Computed values

compound	symmetry	case	method	remark	ionisation energy [eV]	measured
Mo2S3Te3W	-	2D sheet	PBE	doubtful	5.80	-
BiSbS3	Cm	sheet, 2 layers	PBE+D3	doubtful	5.82	-
α-quartz silica (0001)	P3_221	thickness t = 12.7 Å	r²SCAN0+D4	-	10.27	SiO2 (amorphous): ionisation energy = 9.4 eV
gamma-yttrium disilicate (010)	-	thickness t = 10.8 Å	PBE	-	6.37	-
MgSSeZn (11-20)	P3m1	thickness t = 6.1 Å	RPBE	-	5.93	-
GeSi4Sn (100)	Imm2	8.1 Å layer with hydrogen surface passivation	PBEsol	-	4.44	-
AlGaN2 (11-20)	P3m1	thickness t = 4.8 Å	PBEsol	-	5.52	-
gallium phosphide (GaP)	-	(110) slab, thickness t = 5.8 Å	HSE06@PBE	-	5.81	ionisation energy = 5.95 eV ((110) face)